Crystal & Space group & Case & experiment & Functional & Mean atomic volume [Å^3/atom] \\
\hline
Hf2ReRh & #225 & - & - & r2SCAN meta-GGA & 17.2 \\
Cd4AsI5 & #156 & - & - & r2SCAN+rVV10 & 35.1 \\
Ga7AsN6 & #146 & - & - & r2SCAN meta-GGA & 12.6 \\
Sc5Co2 & #15 & - & - & r2SCAN meta-GGA & 19.6 \\
CsPrCuTe3 & #63 & - & - & optB86b-vdW & 35.7 \\
AlGe & #61 & - & - & r2SCAN meta-GGA & 20.2 \\
π-phase tin monoselenide & - & non-spin-polarized & SnSe (Fm-3m): volume = 27.27 Å³/atom (diffraction) & r2SCAN meta-GGA & 28.9 \\
La2BiO2 & #63 & - & - & r2SCAN+rVV10 & 23.3 \\
ordered LaSe0.75S0.25 & #221 & - & - & r2SCAN+rVV10 & 27.4 \\
ordered Ba0.5Sr0.5O & #227 & - & - & r2SCAN+rVV10 & 18.9 \\
HfGe2N4 & P-3m1 & - & - & r2SCAN+rVV10 & 11.9 \\
Os3O8 & #65 & - & - & r2SCAN meta-GGA & 12.8 \\
NaLa3GeTe3 & #221 & - & - & r2SCAN+rVV10 & 32.9 \\
ordered Cs2CdGe0.5Si0.5Te4 & #29 & - & - & r2SCAN+rVV10 & 39.5 \\
hafnium tungstate & #15 & - & - & r2SCAN+U & 13.1 \\
Li3MgSi4 & #5 & - & - & r2SCAN meta-GGA & 16.0 \\
magnesium dimolybdate & #4 & - & MgMo2O7 (P21/c): volume = 15.68 Å³/atom (diffraction) & r2SCAN meta-GGA & 17.2 \\
Ta3WNi4B4 & Pmn21 & - & - & r2SCAN meta-GGA & 10.7 \\
SrMg2Cd3 & #191 & - & - & r2SCAN meta-GGA & 25.2 \\
Mo2Si2P5 & #160 & - & - & r2SCAN+D4 & 17.5 \\
Ni2Pd3 & P4/nmm & - & - & r2SCAN meta-GGA & 13.3 \\
Y3InN4 & #139 & - & - & r2SCAN meta-GGA & 14.2 \\
HfBi6Te2 & #164 & - & - & r2SCAN+D4 & 35.4 \\
SrLaTiTaO4N2 & #4 & - & - & HSE06 hybrid DFT & 12.6 \\
La3Mg2As2S2 & R-3m & - & - & r2SCAN+rVV10 & 24.4 \\
Na3PtIn & #187 & - & - & r2SCAN meta-GGA & 25.3 \\
Sc3SiSe2 & #164 & - & - & r2SCAN meta-GGA & 20.6 \\
lutetium oxysulfide & #164 & - & - & r2SCAN+rVV10 & 15.2 \\
Mg2Ti8N11 & P-1 & - & - & r2SCAN meta-GGA & 9.8 \\
Heusler LiPd2Ga & - & - & - & r2SCAN meta-GGA & 13.5 \\
VSbO4 & I41/amd & - & - & r2SCAN+rVV10 & 13.4 \\
CHOF3 & #36 & - & - & r2SCAN+rVV10 & 10.4 \\